DFT results

compound, symmetry, method, band gap with spin-orbit coupling in HSE06 [eV], spin splitting at the valence edge in HSE06 [meV], linear coefficient of the valence edge's spin splitting in HSE06 [eV Å], share of Rashba's pattern in the valence edge's spins in HSE06 [%], spin splitting at the conduction edge in HSE06 [meV], linear coefficient of the conduction edge's spin splitting in HSE06 [eV Å], expt.
LiBi4Nb3O14, C2/c, HSE06 with spin-orbit coupling, 3.76, 0.000, 0.00, 0.00, 0.000, 0.00, band gap 3.0 eV (UV-visible spectra)